crystal, symmetry, case, method, remark, result, observed
HfScTi2P2, P4mm, -, HSE06 hybrid DFT, -, cell volume per atom 16 Å³/atom, -
eta-AuSn4, Ccce, -1.6% biaxial strain in the (010) plane, DFT (PBEsol), without LO-TO splitting, maximum zone-center phonon frequency (no LO-TO splitting) 144 1/cm, -
ordered ZnSe0.75Te0.25, Pmm2, shear strain of +1.8% between the [100] and [001] directions, HSE06 hybrid DFT, -, computed minimum direct energy gap 2.191 eV, -
ordered In0.5Ga0.5Te, P3m1, "biaxial ε∥ = -2.4%, (0001) plane", TASK, -, computed minimum direct energy gap 1.760 eV, -
CdK2F6, Fm-3m, -, DFT (PBEsol), -, cell volume per atom 16 Å³/atom, -
AlTl2LiCl6, Fm-3m, -, DFT (PBEsol), -, νH 0.276; longitudinal wave velocity of the polycrystalline aggregate 3.314 km/s; S-wave velocity of the polycrystalline material 1.844 km/s; elastic Debye temperature θD 216.2 K, -
SnAg2MgSe4, I-42m, -, r2SCAN meta-GGA, -, cell volume per atom 27 Å³/atom, -
AlTi, P4/mmm, -, WC, -, electronic DOS in a window of about ±0.2 eV centered on the Fermi energy 0.943 states/eV per atom, -
Al4SiC4, P63mc, -, HSE06 hybrid DFT, -, cell volume per atom 11 Å³/atom, "volume = 11.20 Å³/atom (298 K, diffraction)"
Au3LaB, Pm-3m, -, PET-OMAD-S (machine-learned potential), -, longitudinal wave velocity of the polycrystalline aggregate 3.357 km/s; S-wave velocity of the polycrystalline material 1.355 km/s; elastic Debye temperature θD 172.2 K, -
Al2Ga2B3P7, I-4m2, -, r2SCAN meta-GGA, doubtful, average electron effective mass 0.32 m0, -
Pb3SnSe3Te, R3m, -, PET-OMat-S (machine-learned potential), without LO-TO splitting, maximum zone-center phonon frequency (no LO-TO splitting) 148 1/cm, -